## tetragonal AgSn3 in P4/mmm
DFT-PBEsol results
resistivity times mean free path, ρλ (in the basal plane): 8.471 10⁻¹⁶ Ω m²
Poisson's ratio (Hill average): 0.439
longitudinal speed of sound in a polycrystal: 2.913 km/s

## triclinic Zn6S2TeSe3 in P1, uniaxial ε_[001] = +1.5%, ε⊥ = 0
optB86b-vdW results
computed band gap: 1.2 eV

## tetragonal TiNbVBi in I4/mmm
DFT-PBEsol results
density of states within about 0.2 eV of the Fermi level: 0.752 states/eV per atom

## Ga2S5 in I4/m
DFT (r2SCAN) results
remark: doubtful
hole mass (harmonic mean over directions): 0.846 m_e

## Nb2Pt3 in I4/mmm
PBEsol+DMFT results
largest lasting moment of a d shell in the paramagnet: 0.160 μB
largest instantaneous moment of a d shell: 1.719 μB
mass enhancement of the quasiparticles: 1.098

## rhombohedral MgHgS2 in R3m
WC results
hole mass (harmonic mean over directions): 0.275 m_e

## triclinic Cu2GaAlS3Se in P1
PET-MAD-S 1.6 (machine-learned potential) results
remark: without LO-TO splitting
top optical phonon: 416 cm⁻¹

## orthorhombic CGe3Si6 in Imm2
hybrid DFT (HSE06) results
volume: 19 Å³ per atom

## Cd3SSe2 in Immm
DFT (r2SCAN) results
density: 6.612 g/cm³
mean distance to the nearest neighbour: 2.773 Å
lattice constant a: 3.963 Å
lattice constant b: 5.614 Å
lattice constant c: 11.90 Å
mean distance from the Cd site to its 6 nearest neighbours: 2.806 Å

## B1 gallium phosphide
DFT (r2SCAN) results
volume: 17 Å³ per atom
lab value: GaP (F-43m): volume = 20.24 Å³/atom (diffraction)

## orthorhombic RuMo2Al in Ama2
PET-MAD-S 1.6 (machine-learned potential) results
bulk modulus: 203 GPa

## K2CaIBr3 in Cm, +2% uniaxial strain along [010]
DFT-PBEsol results
computed smallest direct gap: 3.624 eV

## AlB3N3As in R3m
DFT-PBEsol results
remark: without LO-TO splitting
top optical phonon: 1154 cm⁻¹

## hexagonal Nb4InSiC2 in P-6m2, lattice parameters set to Nb4InGaC2 values
BEEF-vdW results
computed band gap: 0.0 eV

## tetragonal InBN2 in P-4m2, under 1.5 GPa
PET-MAD-S 1.6 (machine-learned potential) results
volume: 10 Å³ per atom

## monoclinic GeTiO4 in P21/c
rev-vdW-DF2 results
remark: doubtful: it includes the strain energy of another functional's geometry
energy of formation: -2.5 eV per atom

## rhombohedral SrCaTi2O6 in R3
DFT-PBEsol results
mean electronic relative permittivity: 4.731
long-wavelength refractive index (mean over directions): 2.175
birefringence (extraordinary less ordinary index): -0.232

## orthorhombic GaAl4As4Sb in Imm2
DFT-PBEsol results
mean electron mass: 0.13 electron masses

## tetragonal CaYSn2 in P4/mmm
DFT (r2SCAN) results
volume: 27 Å³ per atom

## trigonal Be8Se7O in P3m1
hybrid DFT (HSE06) results
mean electron mass: 0.38 electron masses

## B3 zinc oxide, uniaxially strained by -2.4% along [110]
DFT-PBEsol results
volume: 12 Å³ per atom
lab value: unstrained ZnO (P63mc): volume = 11.90 Å³/atom (293 K, diffraction)

## trigonal MgCd5Se4Te2 in P31m
DFT (r2SCAN) results
hole mass (harmonic mean over directions): 0.314 m_e

## hexagonal Y3IrNi2Al3 in P-62m
DFT (LDA) results
density of states within about 0.2 eV of the Fermi level: 0.763 states/eV per atom

## tetragonal EuLiSF in P4/nmm
SevenNet-l3i5 (machine-learned potential) results
volume: 17 Å³ per atom